Task: estimate the r2SCAN shifted to the HSE06 gap result for monoclinic CdNa2Ge2S6 (space group Cc, monoclinic).
Answer: refractive index at 589 nm for light polarized at 40° to a 2.22, refractive index at 589 nm at 48° to the c axis 2.24 and index of refraction for b-polarized light (589 nm) 2.25

Q: What does r2SCAN+U shifted to the HSE06 gap give for triclinic Mn5NbP6O24 (space group P1, triclinic)?
A: The refractive index at 589 nm at 49° to the c axis is 1.80, the RI at 589 nm (other vibration direction at 49° to the c-axis) is 1.86 and the refractive index at 589 nm for light polarized at 28° to a is 1.90.

Q: What does r2SCAN shifted to the HSE06 gap give for Tl3PbCu2F9 (space group C2/m)?
A: The n(589 nm, E ⊥ ab) is 1.79, the index of refraction for b-polarized light (589 nm) is 1.82 and the refractive index for 589 nm light polarised parallel to the a-axis is 1.84.

Q: What does r2SCAN shifted to the HSE06 gap give for orthorhombic NpCuTlS3 (space group Cmcm, orthorhombic)?
A: The refractive index for 589 nm light polarised parallel to the a-axis is 3.51, the index of refraction for b-polarized light (589 nm) is 2.75 and the refractive index for 589 nm light polarised parallel to the c-axis is 3.44.

Q: What does r2SCAN+rVV10 shifted to the HSE06 gap give for trigonal YHoGeI2 (space group P3m1, trigonal)?
A: The index of refraction at 589 nm for light polarized perpendicular to the c-axis is 2.65 and the refractive index for 589 nm light polarised parallel to the c-axis is 3.23.

Task: estimate the r2SCAN+rVV10 shifted to the HSE06 gap result for Na2Pb2InBr7 (space group Imm2).
Answer: refractive index for 589 nm light polarised parallel to the a-axis 2.30, index of refraction for b-polarized light (589 nm) 2.16 and refractive index for 589 nm light polarised parallel to the c-axis 2.32

Q: What does r2SCAN+rVV10 shifted to the HSE06 gap give for monoclinic Cd2SrRb2Te4 (space group C2/m, monoclinic)?
A: The refractive index at 589 nm at 22° to the c axis is 2.58, the index of refraction for b-polarized light (589 nm) is 2.61 and the refractive index at 589 nm for light polarized at 42° to a is 2.62.

Task: estimate the r2SCAN+rVV10 shifted to the HSE06 gap result for monoclinic SnK2SeS (space group P21/m, monoclinic).
Answer: RI at 589 nm (almost normal to the bc plane) 2.23, index of refraction for b-polarized light (589 nm) 2.53 and refractive index at 589 nm at 6° to the c axis 2.53

Task: estimate the r2SCAN+U shifted to the HSE06 gap result for orthorhombic nickel(II) carbonate (NiCO3) (space group Pna21, orthorhombic).
Answer: refractive index for 589 nm light polarised parallel to the a-axis 1.75, index of refraction for b-polarized light (589 nm) 1.82 and refractive index for 589 nm light polarised parallel to the c-axis 1.84
In experiments on NiCO3 (R-3c), the refractive index is 1.93 (at 589 nm, in the basal plane, optical examination in visible light). In experiments on NiCO3 (calcite type, R-3c), the refractive index is 1.721 (at 589 nm, along c).

Task: estimate the r2SCAN shifted to the HSE06 gap result for rhombohedral TcSr3LiO6 (space group R-3c, rhombohedral).
Answer: index of refraction at 589 nm for light polarized perpendicular to the c-axis 1.73 and refractive index for 589 nm light polarised parallel to the c-axis 0.18

Task: estimate the r2SCAN shifted to the HSE06 gap result for monoclinic AuErO3 (space group P21/m, monoclinic).
Answer: refractive index at 589 nm for light polarized at 16° to a 2.18, index of refraction for b-polarized light (589 nm) 2.53 and refractive index at 589 nm at 16° to the c axis 2.58

Q: What does r2SCAN shifted to the HSE06 gap give for monoclinic IrInBa2O6 (space group C2/m, monoclinic)?
A: The refractive index at 589 nm at 19° to the c axis is 1.16, the index of refraction for b-polarized light (589 nm) is 1.66 and the refractive index at 589 nm for light polarized at 19° to a is 1.75.

Task: estimate the r2SCAN+U shifted to the HSE06 gap result for monoclinic FeSeO4·H2O (space group C2/c, monoclinic).
Answer: refractive index at 589 nm at 56° to the c axis 1.74, index of refraction for b-polarized light (589 nm) 1.78 and refractive index at 589 nm for light polarized at 29° to a 1.85

Q: What does r2SCAN shifted to the HSE06 gap give for Be2(BO3)(OH) (space group Pbca)?
A: The refractive index for 589 nm light polarised parallel to the a-axis is 1.61, the index of refraction for b-polarized light (589 nm) is 1.55 and the refractive index for 589 nm light polarised parallel to the c-axis is 1.58.
As measured, it has a refractive index of 1.59 (hambergite, at 589 nm, mean refractive index) and a refractive index of 1.591 (hambergite, at 589 nm, single tabulated index).

Q: What does r2SCAN+rVV10 shifted to the HSE06 gap give for orthorhombic RbGe2Br5 (space group Cmcm, orthorhombic)?
A: The refractive index for 589 nm light polarised parallel to the a-axis is 3.79, the index of refraction for b-polarized light (589 nm) is 2.24 and the refractive index for 589 nm light polarised parallel to the c-axis is 2.55.

Q: What does r2SCAN shifted to the HSE06 gap give for tetragonal Ag2SrP4O12 (space group P4/nbm, tetragonal)?
A: The index of refraction at 589 nm for light polarized perpendicular to the c-axis is 1.67 and the refractive index for 589 nm light polarised parallel to the c-axis is 1.69.